Computed values

L10 NiFe in P4/mmm by EAM (force field) -> volume 10 Å³ per atom [measured: volume 11.49 Å³/atom (diffraction)]
tetragonal C1 Ge1 Si2 in P-4m2 by PBEsol -> density of states within about 0.4 eV of the Fermi level 0.201 states/eV per atom